[DFT-HSE06] Li₄S₃OH₄ (space group Pm): calculated band-gap energy = 4.3 eV
[DFT (LDA)] SiH₃I (space group Pmn2₁), under 4.5 GPa pressure: average volume per atom = 13 A^3/atom; vs measured: SiH3I (P21/c) at ambient pressure: volume 19.59 Å³/atom (diffraction)
[DFT (LDA)] ordered Ti₀.₅Zr₀.₅ (space group Pmma): electronic DOS in a window of about ±0.2 eV centered on the Fermi energy = 1.233 states/eV per atom
[DFT-PBEsol] Y2SiTe (space group P4/mmm): lowest Γ-point phonon frequency excluding acoustic modes (imaginary reported as negative) = 67.37 cm^-1
[DD-r²SCANH] ordered Mg₀.₄Cd₀.₆S (space group R3m), under 1 GPa pressure: calculated band-gap energy = 3.5 eV
[DFT-r2SCAN] In₄BAs₅ (space group Imm2) (remark: without LO-TO splitting): top zone-centre optical mode = 590 cm^-1
[DFT-PBEsol] VRuPt2 (space group P4/mmm): average volume per atom = 14 A^3/atom
[PET-OMat-S (machine-learned potential)] InAlB2P4 (space group Pmm2), at 7.5 GPa (remark: without LO-TO splitting): top zone-centre optical mode = 679 cm^-1
[DFT-HSE06] CaBiSe₃ (space group C2/m), at the lattice parameters of BaBiSe₃: average nearest-neighbor distance = 2.711 angstrom, ⟨dNN⟩ (Ca site, 7-fold coordination) = 3.341 angstrom
[DFT-r2SCAN] LiNbO3-type zinc tin trioxide, biaxial ε∥ = +3%, (112̄0) plane: calculated direct band gap = 1.631 eV; vs measured: unstrained ZnSnO3 (R3c): band gap 3.4 eV
[HISS] magnesium indium selenide (MgIn₂Se₄) (space group I4̄2m), biaxial ε∥ = +0.8%, (110) plane (remark: without LO-TO splitting): top zone-centre optical mode = 281 cm^-1
[PBEsol+D3(BJ)] ordered K₀.₅Rb₀.₅MgAgTe₂ (space group C222) (remark: doubtful): harmonic mean of the directional hole effective masses = 0.781 mₑ